First-principles data

Within GGA-PBEsol, InGa3N4 (R3m) (on the lattice of InAl3N4) is found to have a stiffness matrix element C33 of 419.9 GPa, a stiffness matrix element C44 of 65.98 GPa, a ν (Hill average) of 0.329, a v_L (polycrystal) of 6.964 km/s, a transverse elastic wave velocity in the polycrystal of 3.513 km/s and an elastic Debye temperature θ_D of 517.1 K.
Within HSE06 hybrid DFT, BaNbSb2O8 (P-3m1) (remark: doubtful: it includes the strain energy of another functional's geometry) is found to have a formation energy of -1.84 eV per atom.
TiNiAl4 (P-1) was studied in GGA-PBEsol, where its volume per atom equals 15.0 Å³/atom.
CsClF6 (R-3m) was studied in AM05, where its volume per atom equals 18.3 Å³/atom.
ZrSiS4 (I4_1/amd) was studied in HSE06 hybrid DFT, where its density equals 3.256 g/cm^3, its average nearest-neighbor distance equals 2.200 Å, its lattice parameter a equals 8.302 Å, its c equals 7.325 Å and its mean distance between the S site and its first-shell neighbors equals 2.110 Å.
Within HSEsol, IrCuAl2 (Cmme) (-1.6% uniaxial strain along [010]) is found to have a calculated energy gap of 0.00 eV.
YSc3O6 (R-3) was studied in DFT-LDA, where its volume per atom equals 12.5 Å³/atom.
Within PET-OMat-S (machine-learned potential), Hf3FeCu (Fmmm) is found to have a formation energy of -0.14 eV per atom.
Fe2Pd5 (C2/c) was studied in GGA-PBEsol, where its magnetization M equals 1.13 μB per atom.
LiAgIn2Se4 (Fmm2) was studied in optB88-vdW (remark: doubtful: it includes the strain energy of another functional's geometry), where its energy relative to the ordered I-4 structure equals 6.793 meV per atom.
Within GGA-PBEsol, Ti2V4MoWGe4 (Cm) is found to have a formation energy of -0.18 eV per atom.
Within optB88-vdW, IrSn (R-3m) is found to have a volume per atom of 18.6 Å³/atom. In the lab, IrSn (P63/mmc) shows a volume of 19.05 Å³/atom (diffraction).
Within GGA-PBEsol, 4H-Ge (+3% shear strain between [11-20] and [1-100]) (remark: doubtful: the k-mesh, or the interpolation on it, may be too coarse) is found to have a reflectivity R(λ = 589 nm) of 49.09 % and a refractive index at 589 nm of 4.869. As measured, unstrained Ge (amorphous) has a refractive index of 4 (long-wavelength limit).
NbCr2Se5S (Cm) (+1% uniaxial strain along [010], other dimensions held) was studied in r2SCAN+rVV10, where its electronic density of states near the Fermi level (within about 0.2 eV) equals 0.309 states/eV per atom, its spin polarization near the Fermi level equals 37.52 % and its maximum atom-resolved spin moment equals 2.899 μ_B.
Within r2SCAN meta-GGA, In5GaP3Sb3 (Pmm2) (remark: doubtful) is found to have an Im(ñ) at 589 nm of 0.846.
Within EAM (force field), Ti3Co5 (P4/mmm) is found to have a lowest zone-center optical phonon frequency (negative if imaginary) of 99.20 1/cm.
Co3Zn2Ga (P-3m1) was studied in PET-OMat-S (machine-learned potential), where its isotropic shear modulus μ (Hill approximation) equals 77.51 GPa, its modulus of elasticity (Hill average) equals 201.1 GPa, its stiffness matrix element C11 equals 298.1 GPa, its stiffness matrix element C12 equals 112.8 GPa, its stiffness matrix element C13 equals 84.68 GPa and its stiffness matrix element C33 equals 324.6 GPa.
Within PET-OMAD-S (machine-learned potential), Sr2Nb2O7 (Cmc2_1) (-1.5% biaxial strain in the (001) plane) is found to have an E_strain of 3.454 meV per atom and an average of the two in-plane principal stresses (tension taken as positive) of -2.591 GPa.
Within GGA-PBEsol, GaAlP2 (P3m1) is found to have a low-frequency dielectric constant of 11.5.
Sb9Se4S2 (P-1) was studied in r2SCAN meta-GGA, where its density equals 5.630 g/cm^3, its average nearest-neighbor distance equals 2.683 Å, its lattice parameter a equals 7.091 Å, its lattice parameter b equals 7.284 Å, its c equals 9.924 Å and its mean distance between the Sb site and its first-shell neighbors equals 2.844 Å.
Cs6OSe2 (P-3m1) (at 1.5 GPa) was studied in r2SCAN meta-GGA, where its volume per atom equals 36.1 Å³/atom.
Within revPBE0, Au4In4TeSe7 (Pm) is found to have a calculated smallest direct gap of 3.106 eV.
Within GGA-PBEsol, V2InO6 (C2/m) (+2.25% biaxial strain in the (001) plane) is found to have a magnetization M of 0.11 μB per atom.
Within r2SCAN meta-GGA, GaBiTe2 (R-3m) is found to have a formation energy of -0.21 eV per atom.